HSE06@PBE predicts that Mg3S2Se4Zn3 (space group P-4m2) ((1,1) superlattice) has a theoretical band gap of 2.96 eV.
GGA-PBE predicts that Cd2SeTe (space group P4/mmm) ((1,1) superlattice) has a volume per atom of 26.3 Å3/atom.
GGA-PBE gives GeNi2Si (space group Pmn21) a volume per atom of 13.0 Å3/atom.
GGA-PBE predicts that Na2BiSbS3Se (space group Imm2) (1 + 1 superlattice) has a formation energy per atom of -0.66 eV/atom.
r²SCAN predicts that B2 rubidium bromide has a volume per atom of 35.2 Å3/atom. Measurements on RbBr (Fm-3m) find a volume of 40.65 Å³/atom (diffraction).
revPBE predicts that CoFeNiPd (space group Pmmm) has an electronic density of states near the Fermi level (within about 0.4 eV) of 0.777 states/eV per atom, a spin polarisation near the Fermi level of -61.10 % and a maximum spin magnetic moment on a single atom of 2.961 μ_B.
r²SCAN gives a sheet of BiSbSe3 (two layers, turned 180°, Se over Bi) (remark: doubtful) an E_vac − E_CBM of 5.01 eV.
GGA-PBEsol gives AsMg3P (space group P-42m) ((2,2) superlattice) a directionally averaged hole effective mass (harmonic mean) of 0.598 m0.
MACE-MPA-0 (machine-learned potential) gives In3GaAl2Sb3As3 (space group Pmm2) (1 + 1 superlattice) a volume per atom of 29.5 Å3/atom.
GGA-PBEsol gives AgCu2Au (space group P3m1) a formation energy per atom of 0.07 eV/atom.
PET-OMAD-S (machine-learned potential) gives Al2N3Y (space group P-3m1) a volume per atom of 10.2 Å3/atom.
PBE+D3(BJ) gives HfSSe (space group P63mc) an electronic density of states near the Fermi level (within about 0.4 eV) of 0.186 states/eV per atom.
GGA-PBE gives Ge2TiZr (space group Amm2) an electronic density of states near the Fermi level (within about 0.4 eV) of 0.544 states/eV per atom.
MACE-MPA-0 (machine-learned potential) predicts that CHf2NTi2 (space group I-4m2) ((1,1) superlattice) has a formation energy per atom of -0.95 eV/atom.
GGA-PBEsol predicts that Hf2Li4TaV (space group Pmm2) ((1,1) superlattice) has an average nearest-neighbor distance around V (CN = 12) of 2.912 Å.
LDA predicts that a nanosheet of SeTeW (bilayer, 0° twist, Te atop W) (remark: doubtful) has a VBM depth below vacuum of 5.26 eV.